DFT results

According to r²SCAN+rVV10, Ba3Hf2PbO9 (P-3m1) has a volume of 14.8 Å³/atom. According to LDA, the cadmium gallium oxide CdGa₂O₄ (P4̄2m) (+2.4% biaxial strain parallel to (001)) has a calculated smallest direct gap of 1.337 eV. In experiments on unstrained CdGa2O4 (Fd-3m), the band gap is 3.5 eV (powder, diffuse reflectance). According to HISS, Ga₄AsBi₃ (P4̄3m) has a density of states within about 0.2 eV of the Fermi level of 0.012 states/eV per atom, a shear modulus (Hill average) of 33.40 GPa, a Young's modulus (Hill average) of 82.81 GPa, an elastic constant C11 of 84.77 GPa, an elastic constant C12 of 37.09 GPa and an elastic constant C44 of 41.88 GPa. According to PET-OMAD-S (machine-learned potential), intermetallic LaSc₂Ga₃ (P4/mmm) (remark: without LO-TO splitting) has a highest zone-center phonon frequency of 214 cm-1. At the MN12-SX level, VAsO₅ (P4/nmm) (in the unit cell of VPO₅) shows a calculated smallest direct gap of 4.384 eV. At the HSE06 level, the beryllium silver titanium sulfide BeAg₂TiS₄ (I4̄2m) (-2% uniaxial strain parallel to [100]) shows a calculated band gap of 1.95 eV. At the LDA level, Hf₂SSe₂Te (P3m1) shows a formation energy of -1.29 eV/atom. At the r2SCAN level, CdSnGeO₅ (C2/c) shows a volume of 12.7 Å³/atom. According to sX-LDA, the indium gallium aluminum phosphide In₄Ga₃AlP₈ (P4̄m2) has a calculated band gap of 1.45 eV. According to MACE-MPA-0 (machine-learned potential), hexagonal Gd₂O₂S (P3̄m1) has a volume of 17.3 Å³/atom. In experiments on it, the volume is 17.12 Å³/atom (diffraction). At the r²SCAN+SOC level, the indium silicide InSi₂ (R3̄m) (in the unit cell of InGa₂) shows a density of states within about 0.2 eV of the Fermi level of 0.445 states/eV per atom and a mean Fermi velocity of 8.016 10⁵ m/s. According to HSE06, ZrO2 (P42/nmc) (+3% uniaxial strain along [100]) has a calculated band gap of 5.57 eV. Experiment gives unstrained ZrO2 (tetragonal, P42/nmc) a band gap of 5.8 eV. At the r2SCAN level, intermetallic Ba₂SrMg (Cmmm) shows a density of states within about 0.4 eV of the Fermi level of 1.193 states/eV per atom. According to PBEsol, Mg₂ZnCdPt₂O₈ (Imm2) (+1% uniaxial strain parallel to [010]) has an energy relative to the unstrained cell of 0.794 meV/atom and a uniaxial stress, positive in tension of 2.227 GPa. According to LDA (VWN), NbNi2 (Immm) (+3.6% biaxial strain in the (001) plane) has a density of states within about 0.2 eV of the Fermi level of 0.753 states/eV per atom and a mean Fermi velocity of 3.462 10⁵ m/s. At the PBEsol level, Mg2NiAg (Fm-3m) shows a phonon-limited resistivity at 300 K of 5.3 μΩ cm. At the r²SCAN+D3(BJ)-ATM level, the strontium magnesium oxide Sr₅MgO₆ (C2/m) (+2% biaxial strain parallel to (100)) shows a calculated band gap of 3.91 eV. According to SCAN+rVV10, SnSTe (C2/m) (under biaxial strain of +1.6% in the (100) plane, other dimensions fixed) has a calculated band gap of 0.00 eV. According to BEEF-vdW, the scandium indium aluminum nitride Sc₂InAlN₄ (C2/m) (remark: doubtful) has a mean electron effective mass of 0.67 m_e. At the GFN1-xTB (tight binding) level, CGeSi₄ (P3m1) shows an elastic constant C11 of 67.34 GPa, an elastic constant C12 of 138.6 GPa, an elastic constant C13 of 54.47 GPa, an elastic constant C33 of 202.2 GPa and an elastic constant C44 of 31.37 GPa. According to HSE06+BSE, cotunnite HfO2 (Pnma) has a refractive index at 589 nm with excitons of 2.351. As measured, HfO2 (phase not stated) has a refractive index of 1.95 (infrared). According to HSE06, weberite-type La3TaO7 (Cmcm) has a calculated smallest direct gap of 5.126 eV. In the lab, it shows a band gap of 4.6 eV (orthorhombic weberite). At the r2SCAN level, intermetallic PdNi₂AgSn₂ (Cmmm) (under biaxial strain of +2.4% in the (100) plane, other dimensions fixed) shows a mean distance to the nearest neighbour of 2.674 Å, a shortest distance from Pd to its first shell of neighbours of 2.734 Å and a longest distance from Pd to its first shell of neighbours of 2.745 Å. At the LDA (VWN) level, RbMgSbI₆ (P312) shows a calculated band gap of 2.46 eV. At the optB88-vdW level, Ca₂FeCo₃Si₂P₂ (C2) (-1.2% biaxial strain parallel to (001)) shows a volume of 14.3 Å³/atom. At the PBEsol level, the barium radium palladium oxide BaRaPd₂O₆ (P3m1) shows a shear modulus (Hill average) of 28.50 GPa, a Young's modulus (Hill average) of 75.07 GPa, an elastic constant C11 of 118.1 GPa, an elastic constant C12 of 44.28 GPa and an elastic constant C13 of 26.90 GPa. At the SevenNet-l3i5 (machine-learned potential) level, intermetallic Cd₄Pd₂GaAl (P6̄m2) shows a volume of 19.0 Å³/atom. At the EV93 level, Ca₂AlGaNb₂O₁₀ (C2) shows a mean electron effective mass of 1.09 m_e. At the r2SCAN level, Ge₇S₂Se₂Te₃ (R3̄m) (remark: doubtful: the gap is so narrow that the bands may be inverted) shows a hole mass (harmonic mean over directions) of 0.022 m_e. At the HSE06 level, BaHfP2O8 (P-3m1) (remark: doubtful) shows a hole mass (harmonic mean over directions) of 2.651 m_e. At the DD-r²SCANH level, CaZn2WO6 (R3) shows a calculated smallest direct gap of 5.339 eV. At the PET-OMAD-S (machine-learned potential) level, YScIn2N4 (P2/m) shows a volume of 12.6 Å³/atom.